PET-OMAD-S (machine-learned potential) gives ZnSiN2 (P3m1) (at p = 4.5 GPa) a volume per atom of 10.2 Å³/atom. GLLB-SC gives a 2D form of GeSe a calculated bandgap of 1.89 eV. PBE+D3(BJ) predicts that MoReS4 (Pm) (+0.5% uniaxial strain along [100]) has a volume per atom of 17.1 Å³/atom. PET-OMat-S (machine-learned potential) gives SnSi11 (P3m1) (-1.5% biaxial strain in the (0001) plane) a volume per atom of 21.0 Å³/atom. MACE-MPA-0+D3(BJ) (machine-learned potential) predicts that SrAl2PbO6 (I-42m) has a volume per atom of 10.8 Å³/atom. PET-MAD-S 1.6 (machine-learned potential) predicts that LiBe2Ge2 (P4/nmm) has a C44 of 29.70 GPa. GGA-PBE predicts that a 2D form of Mo2Se2STe (remark: doubtful) has a CBM depth below vacuum of 3.50 eV. RPBE gives Al2O2Se (I4/mmm) a volume per atom of 12.9 Å³/atom. GGA-PBEsol gives BaPbSn2O6 (P4/mmm) (under +3.6% shear between [110] and [001]) an average nearest-neighbor distance of 2.205 Å, a shortest Pb–neighbor distance in the first coordination shell of 2.831 Å and a maximum distance from Pb to its first-shell neighbors of 2.931 Å. rigid-ion Morse (force field) predicts that BaCaSn2O6 (P4/mmm) has an incompressibility of 156 GPa. MACE-MPA-0 (machine-learned potential) predicts that Fe3NiB4 (Imm2) (uniaxial strain ∥ [001]: -2%) has a volume per atom of 7.7 Å³/atom. DFT-LDA predicts that PbGe (P63/mmc) (at p = 4.5 GPa) has a DOS at the Fermi level of 0.507 states/eV per atom. GGA-PBEsol predicts that TiRuO4 (Pmn21) has a maximum distance from O to its first-shell neighbors of 1.988 Å. GFN1-xTB (tight binding) predicts that zincblende CuCl (+4.5% uniaxial deformation along [110], cell otherwise fixed) (remark: without LO-TO splitting) has a highest optical phonon frequency at Γ of 205 1/cm. Experimentally, unstrained CuCl (F-43m) has a highest zone-centre phonon of 173 cm⁻¹ (single crystal, 80 K, Raman). GGA-PBEsol gives TaNb2CN2 (P-6m2) (+4.5% isotropic strain within the (0001) plane) an electronic DOS in a window of about ±0.2 eV centered on the Fermi energy of 0.449 states/eV per atom, an energy relative to the unstrained structure of 92.87 meV/atom and an average in-plane normal stress (+ tensile, − compressive) of 28.24 GPa. PET-OMat-S (machine-learned potential) predicts that ZrTa2W2C5 (Imm2) has a volume per atom of 11.2 Å³/atom. PET-OMat-S (machine-learned potential) predicts that ThNi4Al8 (I4/mmm) has a volume per atom of 14.9 Å³/atom. rev-vdW-DF2 gives Cr2PBr2I (Pmm2) (ferromagnetically ordered) a lattice constant a of 3.658 Å, a unit-cell parameter b of 5.363 Å, a c of 7.466 Å, a density of 4.780 g cm⁻³ and an average nearest-neighbor distance of 2.492 Å. GGA-PBE gives YbZnS2 (R-3m) a density of 6.463 g cm⁻³, an average nearest-neighbor distance of 2.649 Å, a lattice constant a of 3.832 Å, a c of 18.34 Å and an average distance from the Yb site to its 6 nearest neighbors of 2.778 Å. rev-vdW-DF2 predicts that GeSb2S2Te2 (R3m) (biaxially strained by +3% in the (0001) plane, cell otherwise fixed) has a calculated bandgap of 0.46 eV. GGA-PBEsol predicts that In2Ga3N5 (C2) (-1% uniaxial strain along [010]) has a calculated bandgap of 0.63 eV. In experiments on In2Ga3N5 (alloy, P63mc), the band gap is 2.05 eV (film, optical transmission). PET-OMat-S (machine-learned potential) gives CsKBr2 (P-3m1) (+0.75% biaxial strain in the (0001) plane) (remark: without LO-TO splitting) a highest optical phonon frequency at Γ of 114 1/cm. GGA-PBE gives K2AuAs (Cmcm) (-1% isotropic strain within the (001) plane) a volume per atom of 30.2 Å³/atom. GGA-PBE gives RbFePBr (Cc) (remark: doubtful) a volume per atom of 29.3 Å³/atom.